Computed values

formula	symmetry	functional	result	expt.
CdO	Fm-3m	MS2	lattice parameter along the a axis 4.695 angstrom	a = 4.695 Å (298 K)
tetragonal TlS	I4/mcm	r²SCAN	lattice parameter along the a axis 7.876 angstrom; lattice parameter c 6.900 angstrom	a = 7.77, c = 6.79 Å
Ti3O5(OH)2	#12	MS2	lattice parameter along the a axis 16.123 angstrom; unit cell dimension b 3.741 angstrom; lattice parameter c 9.419 angstrom; β 98.89 degrees	-
hexagonal YSi2	-	optB86b-vdW	lattice parameter along the a axis 4.091 angstrom; lattice parameter c 3.929 angstrom	a = 3.83, c = 4.14 Å (diffraction)